DFT results

Compound  Symmetry  Method  Remark  Result  lab value
PtCo  Pmma  MACE-MPA-0 (machine-learned potential)  -  formation energy from the elements -0.08 eV/atom  PtCo (P4/mmm): formation enthalpy = -25 kJ/mol (thermochemical compilation)
Ga5InP3Sb2As  Pm  MS2  doubtful: it includes the strain energy of another functional's geometry  alloy formation enthalpy from the Pm parent compounds InGa5P3As3 and InGa5P3Sb3 3.102 meV per atom  -